DFT results

DD-r²SCANH predicts that SrCa2MoN4 in Pmn21 (at 4 GPa) has a calculated E_g^dir of 4.218 eV.
v2-sregTM gives Zr6SnPb in Pm-3 a D(E) averaged from about 0.2 eV below to about 0.2 eV above E_F of 1.426 states/eV per atom.
r2SCAN predicts that calcium orthotellurate in R-3 (remark: doubtful: two programs disagree under PBEsol) has a calculated band gap of 4.3 eV.
MACE-MPA-0 (machine-learned potential) predicts that ScAl2BP4 in Imm2 has an atomic volume of 19 A^3/atom.
PBEsol gives MnFe5CoNi in Immm (+3% biaxial strain in the (001) plane, other dimensions held) (remark: doubtful) a strain energy per atom of 24.80 meV atom⁻¹.
PBEsol gives WRuCoAl9 in R3 a D(E) averaged from about 0.4 eV below to about 0.4 eV above E_F of 0.377 states/eV per atom, a near-E_F spin polarization of -35.36 % and a largest local magnetic moment (spin contribution) of 0.923 Bohr magnetons.
PBEsol predicts that Pb2V3O8 in C2/m has a calculated band gap of 0.0 eV.
PBEsol predicts that MgZnSc4Se8 in F-43m ((001) biaxial strain, ε = +1%) has an atomic volume of 24 A^3/atom.
HSE06+D3 predicts that C5H4N2O3Se2 in P-1 (at 2 GPa) has a calculated E_g^dir of 3.170 eV and a hole effective mass (harmonic mean over directions) of 1.968 m₀.
PBEsol predicts that Sr3Hg2P4 in C2/m has an atomic volume of 24 A^3/atom.
PET-OMAD-S (machine-learned potential) gives Ag7Zn3 in C2/m ((001) biaxial strain, ε = -3%) a strain energy per atom of 9.182 meV atom⁻¹ and a ⟨σ_∥⟩ (tension positive) of -3.274 GPa.
PBEsol predicts that CoRh in P4/nmm has a lowest zone-center optical phonon frequency (negative if imaginary) of 148.6 cm⁻¹.
r2SCAN gives Mn3Ir in Pm-3m an atomic volume of 15 A^3/atom.
r2SCAN gives In5N2As2Sb in Cm an atomic volume of 23 A^3/atom.
HSEsol predicts that InGa5Te3Se3 in Cm has a calculated band gap of 1.6 eV.
PBEsol gives Sr4In2Zn6Sn3Ge5 in Fmm2 ((001) biaxial strain, ε = -1.5%) a calculated band gap of 0.0 eV.
r2SCAN predicts that Mg2PbHg2Te5 in R3m has an effective mass of electrons of 0.07 m₀.
r2SCAN gives stannite Cu2CdGeSe4 in I-42m (+1.2% uniaxial strain along [110]) a lattice parameter along the a axis of 5.812 Å, a length of lattice vector c of 10.99 Å, a volumetric mass density of 5.615 g/cm^3, a mean NN distance of 2.442 Å, a shortest center-to-vertex distance in the Cu coordination polyhedron of 2.412 Å and a distance from copper to the furthest atom in its first coordination sphere of 2.418 Å. In the lab, unstrained Cu2CdGeSe4 (tetragonal stannite, I-42m) shows a = 5.748, c = 11.053 Å (diffraction). In the lab, unstrained Cu2CdGeSe4 (α, stannite type, I-42m) shows a density of 5.45 g/cm³.
HSE06 gives SrNi2P2 in I4/mmm ((110) biaxial strain, ε = +2.4%) a D(E) averaged from about 0.2 eV below to about 0.2 eV above E_F of 0.436 states/eV per atom, a strain energy per atom of 6.007 meV atom⁻¹ and a ⟨σ_∥⟩ (tension positive) of 2.355 GPa.
PBEsol predicts that Mg2Au2Ga in Immm (+3% biaxial strain in the (010) plane) has an atomic volume of 19 A^3/atom.
SevenNet-0 (machine-learned potential) predicts that CuSbF6 in R-3 has an atomic volume of 15 A^3/atom.
PBEsol+DMFT predicts that Fe2TlTe3 in Cmcm has a maximum long-time d-shell magnetic moment in the paramagnetic phase of 2.487 Bohr magnetons and a maximum equal-time d-shell moment of 2.802 Bohr magnetons.
SevenNet-l3i5 (machine-learned potential) predicts that titanium orthosilicate in Cmmm (remark: without LO-TO splitting) has a highest optical phonon frequency at Γ of 794 cm⁻¹.
HSE06 predicts that LuFeSi in P-62m (remark: doubtful: the cell isn't fully relaxed) has an atomic volume of 18 A^3/atom.